First-principles data

cubic SnInY6C2 (space group #225)
functional: GGA-PBEsol
atomic volume: 22.8 Å³/atom

Hg2AsI2 (space group P-1)
functional: HSE06+D3(BJ)
atomic volume: 31.9 Å³/atom

tetragonal Zn2CuPd3 (space group #123)
functional: LDA
atomic volume: 13.0 Å³/atom

CdSiP2 (space group I-42d), +1% biaxial strain in the (100) plane
functional: GGA-PBEsol
atomic volume: 21.1 Å³/atom

tetragonal Ga3Cu3SiSe8 (space group #81)
functional: HSE
atomic volume: 22.8 Å³/atom

rhombohedral Pt2PdSb2 (space group #166)
functional: HSE
atomic volume: 19.7 Å³/atom

trigonal ZrSSe (space group #164)
functional: r²SCAN+D3(BJ)
atomic volume: 24.1 Å³/atom

monoclinic TaZr2Se4Te2 (space group #12)
functional: GGA-PBEsol
atomic volume: 25.4 Å³/atom

BaAg2GaS4 (space group I-42m)
functional: vdW-DF3-opt2
atomic volume: 22.7 Å³/atom

Cs2PdTe2 (space group Immm)
functional: r²SCAN
atomic volume: 39.0 Å³/atom

tetragonal CuO (space group #131)
functional: vdW-DF-cx
atomic volume: 10.9 Å³/atom
observed: CuO (C2/c): volume = 10.13 Å³/atom (diffraction)

Rb2TlInO4 (space group P2/m)
functional: r²SCAN+D4
atomic volume: 16.0 Å³/atom